At the DFT (r2SCAN) level, CdSiAsP (I212121) shows a net spin moment of 0.0 Bohr magnetons per atom.
At the DFT (PBE) level, potassium tantalate (Fd-3m, no. 227) shows a computed minimum direct energy gap of 3.55 eV. Experiment gives KTaO3 (Pm-3m) a smallest direct gap of 4.35 eV (single crystal, spectroscopic ellipsometry).
At the r2SCAN+D3 level, OsOBr (Pmmn, no. 59) shows a ρ_calc of 8.84 g/cc, an E_hull (compound itself excluded from the hull) of 505 meV per atom and a DOS at EF of 0.39 per eV per atom.
According to r2SCAN+rVV10, Cs3Sc2Br9 (P-3m1) has an enthalpy of formation of -2.1 eV per atom.
According to DFT (PBE), LaNi2B3 (C2/m, no. 12) has a computed band-gap energy of 0.0 eV.
According to DFT (r2SCAN), Sr2Rh3CuP4 (P-4m2, no. 115) has a net spin moment of 0.0 Bohr magnetons per atom.
At the DFT (r2SCAN) level, Pd6GeSi2 (P-62m) shows a net spin moment of 0.0 Bohr magnetons per atom.
At the DFT (r2SCAN) level, CaCu2P2 (I4/mmm, no. 139) shows a ρ_calc of 4.90 g/cc, an E_hull (compound itself excluded from the hull) of 14 meV per atom, a cohesive energy (E_coh) of 3.98 eV per atom and a DOS at EF of 0.251 per eV per atom.
At the DD-r2SCANH level, BPS3 (P2_13, no. 198) shows an offset of the lowest direct gap above the band gap computed with DD-r²SCANH of 0.04 eV.
According to DFT (r2SCAN), Na3MnSe4 (I-43m, no. 217) has a computed band-gap energy of 0.6 eV.
At the DFT (r2SCAN) level, AgHg2InS4 (Cm) shows a volume of 25 Å3/atom.
According to DFT (r2SCAN), the ScNi (211) surface (Pm-3m, no. 221) (spin polarization neglected) has an electron work function of 3.3 eV.